Computed values

Ni₂Rh₄WTa (Amm2), (3,3) superlattice by HSE => calculated band gap 0.0 eV
cubic BaZrO3 (Pm-3m) by r²SCAN => volume 15 Å³ per atom [observed: volume = 14.73 Å³/atom (diffraction)]
delafossite CuGaO2 (R-3m) by HSE => formation energy -1.4 eV per atom
AlSiSb (P3m1) by r²SCAN => volume 26 Å³ per atom
ScCuS₂ (I4̄2d) by HSE => lattice constant a 5.452 Å, lattice constant c 11.45 Å, density 3.370 g/cm³, mean distance to the nearest neighbour 2.378 Å, mean distance from Cu to its 4 nearest neighbours 2.354 Å
MoS₂ (molybdenum(IV) sulfide) (R3̄m) by r²SCAN+D3(BJ) => formation energy -0.8 eV per atom [observed: MoS2 (P63/mmc): formation enthalpy = -275 kJ/mol (298 K)]
In2SeSH2 (Pm), 2 + 2 superlattice by HSE06+D3 => density 3.972 g/cm³, mean distance to the nearest neighbour 1.967 Å, lattice constant a 3.944 Å, lattice constant b 21.26 Å, lattice constant c 3.945 Å, β of the conventional cell 120.0 °
Ag₂CaSrP₂ (P3̄m1) by HSEsol => hole mass (harmonic mean over directions) 0.123 m_e
Ir₆FeCr (Pmma), (2,2) superlattice by GGA-PBEsol (remark: not the ground state) => density 19.44 g/cm³, mean distance to the nearest neighbour 2.647 Å, lattice constant a 5.340 Å, lattice constant b 3.776 Å, lattice constant c 10.69 Å, mean distance from Cr to its 12 nearest neighbours 2.664 Å
AlCu₂ (Pnma) by PET-OMAD-S (machine-learned potential) => volume 12 Å³ per atom
AlScFe₆N (P4mm), (1,1) superlattice by PBEsol+DMFT => largest lasting moment of a d shell in the paramagnet 1.663 μB, largest instantaneous moment of a d shell 2.253 μB, mass enhancement of the quasiparticles 3.218
Hf₂O (P3̄m1) by HSE (remark: doubtful: it includes the strain energy of another functional's geometry) => formation energy -1.8 eV per atom
Rh₂MnY₂ (Immm) by PBEsol+DMFT => largest lasting moment of a d shell in the paramagnet 3.789 μB, largest instantaneous moment of a d shell 3.904 μB
CuIr₂Ti (P4/mmm) by PET-OMat-S (machine-learned potential) => formation energy -0.5 eV per atom
ZrTiSe2H2Br2 (R3m), 1 + 1 superlattice by PET-OMAD-S+D3(BJ) (machine-learned potential) => volume 16 Å³ per atom
Mg₂C₃ (dimagnesium tricarbide) (C2/m) by GGA-PBEsol => calculated band gap 1.7 eV